First-principles data

- HfSiS/WSi2N4 monolayer contact: r2SCAN+rVV10 unrelaxed work of separation W_sep 0.319 J/m2, sheet-to-surface distance 3.27 angstrom, work function Φ of the contact 4.75 eV, ΔE_vac on adding the sheet -0.0772 eV
- W2C (111) (Pbcn) on a SiO2 (001) (I-42d) substrate: r2SCAN+rVV10 smallest cross-interface atomic separation 1.86 angstrom, interfacial dipole shift -4.52 eV
- Cs2TeBr6 (111) (Fm-3m)/PbSe (111) (Fm-3m): r2SCAN+rVV10 with HSE06 band edges valence band offset Ev(film) − Ev(substrate) -2.09 eV, conduction band offset Ec(film) − Ec(substrate) 0.0339 eV
- HfS2 (0001) (P-3m1) on a Si (110) (Fd-3m) substrate, fit 2: r2SCAN+rVV10 interfacial work of separation 0.495 J/m2, smallest cross-interface atomic separation 2.20 angstrom, interfacial dipole shift 0.753 eV
- MgTiO3 (01-12) (R-3) on a Si3N4 (10-10) (P31c) substrate: r2SCAN+rVV10 interfacial work of separation 2.17 J/m2, smallest cross-interface atomic separation 1.62 angstrom, interfacial dipole shift -1.18 eV
- P63/mmc Mg(10-10) on P63/m Ba4Ta2O9(0001): r2SCAN+rVV10 with HSE06 band edges (remark: this method failed a lab check: a barrier's change between two metals on one substrate) electron injection barrier 4.42 eV, hole injection barrier 1.18 eV
- MgAl2O4 (110) (Fd-3m)/RbGeI3 (110) (Pm-3m): r2SCAN+rVV10 with HSE06 band edges valence band offset Ev(film) − Ev(substrate) -5.33 eV, conduction band offset Ec(film) − Ec(substrate) 1.58 eV
- KNdS2 (10-14) (R-3m) on a CuInSe2 (110) (I-42d) substrate: r2SCAN+rVV10 interfacial work of separation 0.556 J/m2, smallest cross-interface atomic separation 2.20 angstrom, interfacial dipole shift -1.57 eV
- In0.5Ga0.5Sb/Al0.625Ga0.375Sb on In0.25Al0.75Sb(001): HSE06 + spin-orbit coupling conduction band offset Ec(second layer) − Ec(first layer) 0.610 eV, valence band offset Ev(first layer) − Ev(second layer) 0.268 eV, theoretical band gap Eg of the first layer 0.271 eV, theoretical band gap Eg of the second layer 1.15 eV
- DyCl3 (021) (Cmcm) on a Si (111) (Fd-3m) substrate, fit 2: r2SCAN+rVV10 smallest cross-interface atomic separation 2.23 angstrom
- CdCl2 (0001) (R-3m) covered by Al (111) (Fm-3m): r2SCAN+rVV10 with HSE06 band edges (remark: this method failed a lab check: a barrier's change between two metals on one substrate) electron injection barrier 0.193 eV, hole injection barrier 4.67 eV
- InGaN2 (100) (Pmc21) [wurtzite (11-20)] on a BN (100) (F-43m) substrate: r2SCAN+rVV10 interfacial work of separation 2.76 J/m2, smallest cross-interface atomic separation 1.44 angstrom, interfacial dipole shift -1.06 eV
- rock-salt HfN (space group Fm-3m): r2SCAN, for its lowest face specific surface energy 1.67 J/m2, Φ 2.11 eV; vs experimental value: work function = 3.7 eV
- Pnma Ni2Si(001) on F-43m YNiSb(110): r2SCAN+rVV10 (remark: this method failed a lab check: work of separation) interfacial work of separation 2.85 J/m2
- ScRh3 (100) (Pm-3m) on a NdS2 (100) (P21/c) substrate: r2SCAN+rVV10 (remark: this method failed a lab check: work of separation) interfacial work of separation 3.08 J/m2
- Al2O3 (0001) (R-3c) covered by FeAl3Si2 (110) (Pbcn): r2SCAN+rVV10 with HSE06 band edges (remark: this method failed a lab check: a barrier's change between two metals on one substrate) electron injection barrier 3.67 eV, hole injection barrier 4.53 eV
- Au (111) in contact with scheelite-type SrMoO4 (112): r2SCAN+rVV10 with HSE06 band edges electron injection barrier 1.96 eV
- Fm-3m Ag(111) on I4/mmm Ba2PbO4(110), fit 3: r2SCAN+rVV10 (remark: this method failed a lab check: work of separation) interfacial work of separation 1.02 J/m2
- Cr/In2AsP (001) metal-semiconductor junction: r2SCAN with HSE06 band edges (remark: this method failed a lab check: a barrier's change between two contacts on one III–V crystal; this method failed a lab check: a barrier's change between two nitrides or other such compounds on Si or Ge) electron injection barrier 0.0527 eV, hole injection barrier 0.698 eV
- Pt3Sn (111) in contact with TiO2 (110) (rutile type): r2SCAN+rVV10 separation between the metal and substrate slabs 2.06 angstrom
- Ta3In (space group Pm-3n), partner: MgO(001): r2SCAN+rVV10 W_adh with MgO(001) (DFT, r²SCAN+rVV10) 1.04 J/m2, Wad/W_coh with MgO(001) (r²SCAN+rVV10) 0.23, excess energy per unit area of the interface with MgO(001) (r²SCAN with rVV10 nonlocal correlation) 2.53 J/m2
- YScO3 (100) (Pnma) covered by Ir (110) (Fm-3m): r2SCAN+rVV10 with HSE06 band edges (remark: this method failed a lab check: a barrier's change between two metals on one substrate) electron injection barrier 3.15 eV, hole injection barrier 3.15 eV
- MgO (100) (Fm-3m)/Ge2Sb2Te5 (0001) (P-3m1): r2SCAN+rVV10 with HSE06 band edges valence band offset Ev(film) − Ev(substrate) -1.65 eV, conduction band offset Ec(film) − Ec(substrate) 4.71 eV
- wurtzite ZnSe (space group P63mc): DFT-r2SCAN V/N 23 Å^3/atom; vs experimental value: volume = 22.39 Å³/atom (diffraction)
- Pt2Si (112) (I4/mmm) on a CdP2 (100) (Pna21) substrate: r2SCAN+rVV10 (remark: this method failed a lab check: work of separation) interfacial work of separation 1.46 J/m2
- BAs (110) (F-43m) on an AgInO2 (01-12) (R-3m) substrate: r2SCAN+rVV10 interfacial work of separation 1.35 J/m2, smallest cross-interface atomic separation 1.39 angstrom, interfacial dipole shift 0.579 eV
- I4/mmm Gd2BiO2(001) on I-42d CuInS2(110): r2SCAN+rVV10 with HSE06 band edges (remark: this method failed a lab check: a barrier's change between two metals on one substrate; 4f levels left out) electron injection barrier -0.317 eV, hole injection barrier 1.51 eV
- Ca4Sb2O (001) (I4/mmm) on a PbTe (100) (Fm-3m) substrate: r2SCAN+rVV10 interfacial work of separation 0.935 J/m2, smallest cross-interface atomic separation 3.06 angstrom, interfacial dipole shift -0.800 eV
- BaGeO3 (001) (P212121)/Te (10-10) (P3121): r2SCAN+rVV10 with HSE06 band edges valence band offset Ev(film) − Ev(substrate) -3.05 eV, conduction band offset Ec(film) − Ec(substrate) 2.05 eV
- amorphous La0.8Si0.2O1.6 on GaN: dielectric-dependent PBE0 (remark: a learned potential made the glass) theoretical gate dielectric bandgap 5.83 eV
- Ir2P (111) (Fm-3m) on a HfSe2 (0001) (P-3m1) substrate: r2SCAN+rVV10 (remark: this method failed a lab check: work of separation) interfacial work of separation 1.37 J/m2
- BN (110) (F-43m) on an YF3 (010) (Pnma) substrate: r2SCAN+rVV10 interfacial work of separation 1.19 J/m2, smallest cross-interface atomic separation 1.53 angstrom, interfacial dipole shift 1.17 eV